{"formula": "CaSiF6", "sg": "R-3", "case": "-1% uniaxial strain along [0001]", "xc": "PBEsol", "remark": "doubtful: the pseudopotential, basis or grid may have caused an error", "cell volume per atom [Å³ per atom]": 14.0}
{"formula": "C2HgN2", "sg": "I-42d, no. 122", "xc": "HSE06+D3", "cell volume per atom [Å³ per atom]": 20.9, "observed": "volume 20.64 Å³/atom (diffraction)"}
{"formula": "ZrNbCAs", "sg": "P63mc, no. 186", "xc": "PBEsol", "cell volume per atom [Å³ per atom]": 14.9}
{"formula": "BaRhSi", "sg": "P213", "xc": "r2SCAN", "cell volume per atom [Å³ per atom]": 24.4}
{"formula": "Ag6GeSO8", "sg": "I41/amd, no. 141", "xc": "r2SCAN", "cell volume per atom [Å³ per atom]": 13.9, "observed": "volume 14.42 Å³/atom (diffraction)"}
{"formula": "Mn3Fe4Co", "sg": "P2/m, no. 10", "case": "pressurized to 20 GPa", "xc": "MEAM (force field)", "cell volume per atom [Å³ per atom]": 10.7}
{"formula": "La2OSeF2", "sg": "R-3m", "case": "at 8 GPa", "xc": "r2SCAN", "cell volume per atom [Å³ per atom]": 17.2}
{"formula": "NbTa3C2", "sg": "C2/m, no. 12", "case": "biaxial ε∥ = +1.5%, (001) plane", "xc": "r2SCAN", "cell volume per atom [Å³ per atom]": 14.2}
{"formula": "Cd5HgS5Te", "sg": "P3m1, no. 156", "case": "pressurized to 2 GPa", "xc": "SevenNet-0+D3(BJ) (machine-learned potential)", "cell volume per atom [Å³ per atom]": 25.9}
{"formula": "Cr6GaP", "sg": "Pm-3", "xc": "HSEsol", "cell volume per atom [Å³ per atom]": 10.8}
{"formula": "MgLa2SiO6", "sg": "R-3, no. 148", "case": "biaxial ε∥ = -2.4%, (0001) plane", "xc": "PET-OMat-S (machine-learned potential)", "cell volume per atom [Å³ per atom]": 11.0}
{"formula": "LaPt2Ga2", "sg": "P4/nmm, no. 129", "xc": "PET-OMat-S (machine-learned potential)", "cell volume per atom [Å³ per atom]": 19.9}
{"formula": "ScAgNiGa", "sg": "P-6m2, no. 187", "xc": "PBEsol", "cell volume per atom [Å³ per atom]": 16.0}
{"formula": "TiMn2Mg", "sg": "P4/mmm, no. 123", "xc": "WC", "remark": "doubtful", "cell volume per atom [Å³ per atom]": 14.0}
{"formula": "Sn4S2OSe3Te2", "sg": "Pm, no. 6", "xc": "r²SCAN+rVV10", "cell volume per atom [Å³ per atom]": 25.5}
{"formula": "CsRb3P2I10", "sg": "Pmm2, no. 25", "xc": "PET-MAD-S 1.6 (machine-learned potential)", "cell volume per atom [Å³ per atom]": 45.7}